Computed values

Formula	Symmetry	Case	Functional	Calculated largest energy gap near the Fermi level [eV]	Calculated E_gap (HOMO-LUMO) [eV]	experiment
tetragonal Sr2SnO4	P42/ncm	Pb substituting for Sn, 1 in every 4 substituted	HISS	4.709	4.709	undoped Sr2SnO4 (Cmce): optical gap = 4.6 eV (roughly, at an unstated temperature, by optical absorption)
SrNiTeO6	P312	-	HSE06 hybrid DFT	3.305	3.305	-